Ti3Co3GeSi2 (P-62m), antimony-on-silicon substitution, 16.7% Sb by DFT (PBEsol) → density of states within about 0.4 eV of the Fermi level 0.748 states/eV per atom
B2 ruthenium aluminide (Pm-3m), neutral nitrogen interstitial, 32-atom cell by r2SCAN meta-GGA (remark: doubtful) → density of states within about 0.4 eV of the Fermi level 0.626 states/eV per atom
B2 MgLu (Pm-3m), neutral magnesium monovacancy, 32-atom cell by DFT (PBEsol) → density of states within about 0.4 eV of the Fermi level 0.998 states/eV per atom
Ge7Sn2Si (Imm2) by DFT (PBEsol) → density of states within about 0.4 eV of the Fermi level 0.058 states/eV per atom, energy of mixing from Ge7Si3 and Ge7Sn3 in the Cm structure 15.64 meV/atom
strontium digallide (P6/mmm), barium-on-strontium substitution, 1 in 8 by DFT (PBE) → density of states within about 0.4 eV of the Fermi level 0.470 states/eV per atom
Ru3Al2Si (P-3m1) by LAK → density of states within about 0.4 eV of the Fermi level 0.459 states/eV per atom
moncheite (platinum ditelluride) by r²SCAN+D3(BJ) (remark: doubtful) → density of states within about 0.4 eV of the Fermi level 0.345 states/eV per atom
nickel monoaluminide (R-3m), tin-on-aluminum substitution, 1 in 16 by DFT (PBEsol) → density of states within about 0.4 eV of the Fermi level 0.483 states/eV per atom
CaAl2Si2 (P-3m1), zinc-on-aluminum substitution, 1 in 12 by DFT (PBE) → density of states within about 0.4 eV of the Fermi level 0.161 states/eV per atom
manganese telluride (P63/mmc) by DFT-LDA (remark: not the ground state) → density of states within about 0.4 eV of the Fermi level 0.850 states/eV per atom, spin polarisation near the Fermi level -27.30 %, largest spin moment on one atom 3.989 μB; vs observed: ordered moment 4.62 μB (for Mn, at 2 K, by neutron diffraction, on a single crystal)
Li6AgZn (R-3m), neutral silver on the zinc site, 32-atom cell by DFT (PBE) → density of states within about 0.4 eV of the Fermi level 0.400 states/eV per atom
CsCl-type MgTl, neutral carbon interstitial, 32-atom cell by r2SCAN meta-GGA → density of states within about 0.4 eV of the Fermi level 0.362 states/eV per atom
Au3Ag3Sn2 (P-6m2) by DFT (PBE) (remark: doubtful) → density of states within about 0.4 eV of the Fermi level 0.310 states/eV per atom
SnGeSb2 (I-42d) by DFT (PBEsol) (remark: doubtful: the k-mesh, or the interpolation on it, may be too coarse) → density of states within about 0.4 eV of the Fermi level 0.504 states/eV per atom
SbNbS4 (P-6m2) by rev-vdW-DF2 → density of states within about 0.4 eV of the Fermi level 0.549 states/eV per atom
In5GaAs6 (Amm2), neutral indium monovacancy (next to 6 As), 24-atom cell by DFT (PBEsol) → density of states within about 0.4 eV of the Fermi level 0.351 states/eV per atom
Zr2W2C3 (R3m), P substituting for C (site 2 of 3), 1 in 12 by DFT (PBEsol) → density of states within about 0.4 eV of the Fermi level 0.410 states/eV per atom
WIrO6 (P4/mmm), neutral oxygen monovacancy (next to 2 Ir), 32-atom cell by r2SCAN meta-GGA → density of states within about 0.4 eV of the Fermi level 0.423 states/eV per atom
Ti3CN2 (P-3m1), hafnium-on-titanium substitution (next to 3 C and 3 N), 16.7% Hf by revTPSS → density of states within about 0.4 eV of the Fermi level 0.356 states/eV per atom
Mo3CrN4 (P-3m1), neutral O interstitial, 32-atom cell by r2SCAN meta-GGA → density of states within about 0.4 eV of the Fermi level 0.389 states/eV per atom, spin polarisation near the Fermi level 5.82 %, net spin moment of the cell 6.036 μB, largest spin moment on one atom 2.248 μB
HfZr2N3 (P-3m1) by TPSS → density of states within about 0.4 eV of the Fermi level 0.305 states/eV per atom
Ag5Pb2O6 (P-31m) by r2SCAN meta-GGA → density of states within about 0.4 eV of the Fermi level 0.096 states/eV per atom
Ir2PtPdSi4 (Pm), indium-on-silicon substitution (site 4 of 4), 6.25% In by DFT (PBE) → density of states within about 0.4 eV of the Fermi level 0.176 states/eV per atom
Nb2CS2, phosphorus-on-sulfur substitution in a sheet, 12.5% P by DFT-LDA → density of states within about 0.4 eV of the Fermi level 0.295 states/eV per atom